Formula  Space group  Case  Theory  Result  lab value
NaAg$_3$O$_2$ (sodium silver oxide)  Ibam  -  HSE06  mean atomic volume 16.3 Å3/atom  volume 16.00 Å³/atom (diffraction)
cubic AgIn$_5$S$_8$  -  -  mBJ  calculated offset of the smallest direct gap above E$_g$ from the modified Becke–Johnson (mBJ) potential 0.01 eV  -
LiMgPtSb (lithium magnesium platinum antimonide)  F$\bar{4}$3m  -  r2SCAN  calculated density 8.32 g/cm^3; E$_{coh}$ 3.35 eV per atom; density of states at the Fermi energy 0.30 per eV per atom  -
LiVO$_3$ (lithium vanadium oxide)  C2/c  -  r²SCAN+rVV10  calculated energy gap 2.81 eV  band gap 3.1 eV (powder, 295 K, diffuse reflectance)
NbNS  R$\bar{3}$m  -  r²SCAN+rVV10  E$_f$ -1.16 eV per atom  -
LiCr$_2$O$_4$ (lithium chromium oxide)  Pmc2$_1$  transition: Curie  r²SCAN+U fit to orders, mean field  Curie temperature T$_C$ in the mean-field approximation (energy-mapping method) 695 K  -
Ge$_4$SbAsTe$_4$  R$\bar{3}$m  -  r²SCAN+rVV10  mean atomic volume 25.9 Å3/atom  -
příbramite (CuSbSe$_2$)  Pnma  -  an optimally tuned hybrid (PBE-based, with a spin-orbit correction)  calculated difference between the minimum direct gap and the fundamental gap with the optimally tuned hybrid functional 0.09 eV  -
Na$_2$CuBP$_2$  Ibam  -  r²SCAN+rVV10  mean atomic volume 15.5 Å3/atom  -
MnV$_4$O$_5$ (manganese vanadium oxide)  R$\bar{3}$m  -  r²SCAN+U  calculated density 5.48 g/cm^3; decomposition energy ΔE$_d$ (compound minus competing phases) 50 meV per atom  -
Li2Ba4Bi3  I4/mmm  -  r2SCAN  net magnetic moment μ 0.03 μB/atom  -
Ca$_2$AlVO$_6$ (calcium aluminum vanadium oxide)  R$\bar{3}$  -  r2SCAN  E$_f$ -3.12 eV per atom  -